Task: estimate the r²SCAN+rVV10 result for MoPd₃ (R3̄m, #166) (+6.75% shear strain between [1-100] and [11-20]).
Answer: theoretical bandgap energy 0.0 eV

Q: What does MS-B86bl give for MgTaAu₂ (Pmmm, #47)?
A: The DOS within ~0.2 eV of EF is 0.552 states/eV per atom and the mean Fermi speed is 6.755 10⁵ m/s.

Task: estimate the r2SCAN result for RhAl (P4/mmm) (on the lattice of AgAl).
Answer: DOS within ~0.2 eV of EF 0.590 states/eV per atom, mean Fermi speed 5.770 10⁵ m/s, polarization-averaged intraband plasma energy 6.526 eV, ħω_p,ab 5.652 eV, Drude plasma energy ħω_p along the c axis 7.991 eV and directionally averaged resistivity–mean free path product 8.609 10⁻¹⁶ Ω m²

Q: What does r²SCAN+D3(BJ) give for AuSeCl (P1̄, #2) (on the lattice of AuSCl)?
A: The wavenumber of the lowest-lying optical phonon at the Brillouin zone centre (negative if imaginary) is 49.48 cm-1.

Task: estimate the r2SCAN result for Sn₅ZnS₃Se₃ (R3, #146).
Answer: D_calc 4.449 g/cm3, mean nearest-neighbour distance 2.605 Å, lattice constant a 8.412 Å, unit cell dimension c 18.12 Å and average of the 4 shortest interatomic distances from the Sn site 2.861 Å

Q: What does r2SCAN give for HgZn4Te5 (R3m) (+1.5% uniaxial strain along [1-100])?
A: The theoretical bandgap energy is 0.8 eV.

Task: estimate the r2SCAN result for CaTe (F4̄3m, #216) (at 1.5 GPa).
Answer: mean electronic dielectric constant ε∞ 3.990, zero-frequency electronic refractive index (directional average) 1.998 and birefringence Δn (ne − no) 0.000

Q: What does PBEsol give for β-ErH2 (Fm-3m)?
A: The magnetic moment is 0.8 Bohr magnetons per atom.

Task: estimate the r2SCAN result for Rb₂BiSbO₄ (C2, #5).
Answer: mean electronic dielectric constant ε∞ 3.577 and zero-frequency electronic refractive index (directional average) 1.891

Q: What does r2SCAN give for Cu₂Ag₂SnSb (P4mm, #99)?
A: The D_calc is 8.860 g/cm3, the mean nearest-neighbour distance is 2.654 Å, the lattice constant a is 4.061 Å, the unit cell dimension c is 6.630 Å and the average of the 9 shortest interatomic distances from the Cu site is 2.801 Å.

Q: What does HSE06+D3 give for Hf₂TiS₆ (P3̄m1, #164) (-2% biaxial strain in the (0001) plane)?
A: The lattice constant a is 3.478 Å, the unit cell dimension c is 17.99 Å, the D_calc is 5.263 g/cm3, the mean nearest-neighbour distance is 2.477 Å, the shortest Ti–neighbor distance in the first coordination shell is 2.428 Å and the distance from Ti to its farthest first-shell neighbor is 2.428 Å.

Task: estimate the optB88-vdW result for 3R-NbS₂ (+1.5% shear strain between [11-20] and [1-100]) (remark: without LO-TO splitting).
Answer: highest-frequency Γ mode without LO–TO splitting 376 cm-1
When unstrained NbS2 (3-layer polytype, R3m) is measured, the highest zone-centre phonon is 450 cm⁻¹ (Raman spectroscopy).

Q: What does r²SCAN-L give for VGa (Cmmm)?
A: The DOS within ~0.2 eV of EF is 0.734 states/eV per atom and the mean Fermi speed is 3.914 10⁵ m/s.

Task: estimate the RPA@r²SCAN result for Ga₅BN₆ (P3m1, #156).
Answer: formation energy per atom -0.5 eV per atom

Q: What does SevenNet-0 (machine-learned potential) give for K₂Ti₂F₄Br₃Cl (I4mm, #107)?
A: The B0 is 39 GPa.

Task: estimate the GAM result for YScLu4Ta2O14 (C2/m).
Answer: average electron effective mass 1.20 m₀

Task: estimate the SevenNet-0 (machine-learned potential) result for In₂Te₃ (P2₁/m, #11) (remark: without LO-TO splitting).
Answer: highest-frequency Γ mode without LO–TO splitting 179 cm-1

Task: estimate the PBEsol result for Pb₃HgSTe₃ (R3m, #160).
Answer: atomic volume 30 A^3/atom

Task: estimate the HSE06 result for Pd7Pb (I4/mmm).
Answer: atomic volume 16 A^3/atom

Task: estimate the r2SCAN result for beta-SrCN₂.
Answer: formation energy per atom -1.0 eV per atom
In the lab, SrCN2 (phase not stated) shows a formation enthalpy of -72.5 kcal/mol (298 K).

Q: What does PBEsol give for SrCa2Cd3Se6 (C2)?
A: The average electron effective mass is 0.14 m₀.

Task: estimate the r2SCAN result for Hg₄ZnSe₂Te₃ (Imm2, #44) (+3% shear strain between [001] and [010]) (remark: without LO-TO splitting).
Answer: highest-frequency Γ mode without LO–TO splitting 180 cm-1

Q: What does MS1 give for InBN2 (I-42d)?
A: The hole eff. mass (directional harmonic avg.) is 0.897 m₀.

Q: What does PBEsol give for titanite-type CaGe₂O₅ (C2/c, #15) (-2% uniaxial strain along [010])?
A: The static εr is 12.
In experiments on unstrained CaGe2O5 (phase not stated), the static permittivity is 10.9 (ceramic, at 10 GHz).

Q: What does HSE06 give for LiNa₂BiCl₆ (R3, #146)?
A: The theoretical smallest direct gap is 5.072 eV.

Q: What does r2SCAN give for Cu₂Zn₃ (R3̄m, #166) (on the lattice of Pd2Zn3)?
A: The DOS within ~0.2 eV of EF is 0.226 states/eV per atom.

Q: What does DD-r²SCANH give for ordered Na₀.₅Rb₀.₅O (Imm2, #44)?
A: The theoretical bandgap energy is 5.5 eV.

Task: estimate the MACE-MPA-0+D3(BJ) (machine-learned potential) result for CaCdOS (P6₃mc, #186).
Answer: atomic volume 19 A^3/atom

Q: What does PBEsol give for Ta2Ti2GeSi (P4mm) (+2.25% shear strain between [110] and [001]) (remark: without LO-TO splitting)?
A: The highest-frequency Γ mode without LO–TO splitting is 419 cm-1.

Task: estimate the PET-OMAD-S (machine-learned potential) result for PbPO₂Br (I4mm, #107) (remark: without LO-TO splitting).
Answer: highest-frequency Γ mode without LO–TO splitting 471 cm-1

Task: estimate the MACE-MPA-0 (machine-learned potential) result for MnHgSe₂ (R3̄m, #166).
Answer: formation energy per atom -0.4 eV per atom

Task: estimate the HSE06 result for MgCd4Se2Te3 (R3m).
Answer: theoretical smallest direct gap 1.226 eV